{"formula": "indium gallium aluminum arsenide (In2Ga2AlAs5)", "sg": "R3m, #160", "xc": "r2SCAN+D3(BJ)+SOC", "volume [Å³/atom]": 25}
{"formula": "Z-phase TaCrN", "sg": "P4/nmm, #129", "case": "+0.75% (001) biaxial strain", "xc": "DFT (r2SCAN)", "volume [Å³/atom]": 11}
{"formula": "intermetallic WCuPtNi", "sg": "I-4m2, #119", "xc": "hybrid DFT (HSE06)", "formation energy [eV/atom]": 0.1}
{"formula": "intermetallic In3Pb", "sg": "Pm-3m, #221", "xc": "BEEF-vdW", "calculated band gap [eV]": 0.0}
{"formula": "MgCuInTe2S", "sg": "Cm, #8", "xc": "DFT-PBEsol", "transverse speed of sound in a polycrystal [km/s]": 1.901, "elastic Debye temperature [K]": 210.9}
{"formula": "yttrium gallium aluminum nitride (YGa2AlN4)", "sg": "Pm, #6", "xc": "RS-DDH", "calculated smallest direct gap [eV]": 3.091}
{"formula": "Cs2NaInBr4", "sg": "P2/m", "xc": "SevenNet-l3i5 (machine-learned potential)", "lowest optical phonon at the zone centre (negative if imaginary) [cm⁻¹]": 19.63}
{"formula": "chromium titanium arsenide (CrTiAs2)", "sg": "P-3m1, #164", "xc": "r2SCAN+SOC", "magnetic moment [μB/atom]": 0.0}
{"formula": "intermetallic HfTiNbIn", "sg": "P4mm, #99", "xc": "MACE-MPA-0 (machine-learned potential)", "formation energy [eV/atom]": -0.1}
{"formula": "Cu2CdSiSTe2Se", "sg": "Cm, #8", "xc": "hybrid DFT (HSE06)", "remark": "without LO-TO splitting", "highest zone-center phonon [cm-1]": 455}
{"formula": "WC-type ZrS", "case": "-1% (10-10) biaxial strain", "xc": "DFT (LDA)", "lowest optical phonon at the zone centre (negative if imaginary) [cm⁻¹]": 333.2}
{"formula": "BaV2PdO8", "sg": "P-3", "xc": "PET-MAD-S 1.6 (machine-learned potential)", "volume [Å³/atom]": 14}
{"formula": "beryllium cadmium sulfide (BeCd3S4)", "sg": "P-43m, #215", "xc": "MACE-MPA-0+D3(BJ) (machine-learned potential)", "volume [Å³/atom]": 22}
{"formula": "intermetallic LuMgTi4Co6", "sg": "I4/mmm, #139", "xc": "PET-OMat-S (machine-learned potential)", "volume [Å³/atom]": 14}
{"formula": "rubidium cadmium yttrium fluoride (RbCdYF6)", "sg": "P312, #149", "xc": "r2SCANh", "calculated smallest direct gap [eV]": 6.875}
{"formula": "intermetallic Fe4GaZn", "sg": "P-1, #2", "xc": "DFT (LDA)", "density of states within about 0.4 eV of the Fermi level [states/eV per atom]": 0.502, "spin polarisation near the Fermi level [%]": -7.63, "largest spin moment on one atom [μB]": 2.344}
{"formula": "intermetallic Ni2Fe3", "sg": "Immm, #71", "xc": "DFT-PBEsol", "density of states within about 0.2 eV of the Fermi level [states/eV per atom]": 0.909, "spin polarisation near the Fermi level [%]": -31.34, "shear modulus (Hill average) [GPa]": 87.39, "Young's modulus (Hill average) [GPa]": 227.2, "largest spin moment on one atom [μB]": 2.534, "Poisson's ratio (Hill average)": 0.300, "observed": "Fe0.60Ni0.40 (alloy, Fm-3m): shear modulus = 72 GPa (paramagnetic-state modulus); Fe0.6Ni0.4 (alloy, Fm-3m): ordered moment = 2.44 μB (polycrystal, for Fe, 298 K, disordered, neutron scattering)"}
{"formula": "FeSi-type RuGe", "case": "uniaxial strain ε = -1% along [110]", "xc": "SevenNet-0 (machine-learned potential)", "volume [Å³/atom]": 15}
{"formula": "intermetallic RuSn2", "sg": "I4/mcm, #140", "xc": "hybrid DFT (HSE06)", "volume [Å³/atom]": 19, "observed": "volume = 19.37 Å³/atom (diffraction)"}
{"formula": "RuRh3", "sg": "P4/mmm", "xc": "DFT (r2SCAN)", "resistivity from phonons at 300 K (in the basal plane) [μΩ cm]": 7.403, "resistivity from phonons at 300 K (along c) [μΩ cm]": 8.311, "electron-phonon coupling constant λ": 0.521, "electrons' mean free path at 300 K [nm]": 5.663}
{"formula": "TiSb2O6F2", "sg": "P-3", "xc": "DFT (r2SCAN)", "remark": "doubtful: it includes the strain energy of another functional's geometry", "formation energy [eV/atom]": -2.0}
{"formula": "bcc Na", "case": "-0.75% (111) biaxial strain", "xc": "r2SCAN+D3(BJ)-ATM", "density of states within about 0.2 eV of the Fermi level [states/eV per atom]": 0.432, "mean Fermi velocity [10⁵ m/s]": 11.30, "Drude plasma energy (mean over directions) [eV]": 6.234, "Drude plasma energy (in the basal plane) [eV]": 6.236, "Drude plasma energy (along c) [eV]": 6.231, "resistivity times mean free path, ρλ (mean over directions) [10⁻¹⁶ Ω m²]": 13.87, "observed": "unstrained Na (Im-3m): plasma energy = 5.7 eV (by fitting optical data); unstrained Na (bcc, Im-3m): plasma energy = 5.71 eV (optical)"}
{"formula": "intermetallic Ti3Zn2Ga", "sg": "Cmmm, #65", "xc": "DFT-PBEsol", "bulk modulus [GPa]": 126}
{"formula": "AlNbO4", "sg": "I41md", "xc": "r2SCAN+rVV10", "volume [Å³/atom]": 10}
{"formula": "Cs5F4Cl", "sg": "C2/m, #12", "xc": "hybrid DFT (HSE06)", "lowest optical phonon at the zone centre (negative if imaginary) [cm⁻¹]": 27.78}
{"formula": "rhombohedral perovskite LaAlO3", "case": "uniaxial strain ε = -1.6% along [0001]", "xc": "HSE06+BSE", "refractive index at 589 nm with excitons": 2.148, "observed": "unstrained LaAlO3 (R-3c): refractive index = 2 (at 1240 nm, spectroscopic ellipsometry)"}
{"formula": "Na3HF2", "sg": "Immm", "case": "-0.8% uniaxial strain along [001]", "xc": "DFT (r2SCAN)", "static dielectric constant": 6}
{"formula": "HgTlInSnI4", "sg": "Cm", "xc": "OFR2", "formation energy [eV/atom]": -0.6}
{"formula": "CaCN2", "sg": "R-3m, #166", "xc": "DFT-PBEsol", "highest zone-centre vibration of the computed cell [cm⁻¹]": 2074}
{"formula": "Ba2CaB2Te2Se4", "sg": "P-1, #2", "xc": "DFT (r2SCAN)", "bulk modulus [GPa]": 27}
{"formula": "WOCl4", "sg": "I4, #79", "case": "(001)-plane biaxial strain: +1%, cell clamped out of plane", "xc": "rVV10", "remark": "without LO-TO splitting", "highest zone-center phonon [cm-1]": 769}
{"formula": "SrGe2Br5Cl", "sg": "Cm, #8", "xc": "DFT-PBEsol", "remark": "without LO-TO splitting", "highest zone-center phonon [cm-1]": 193}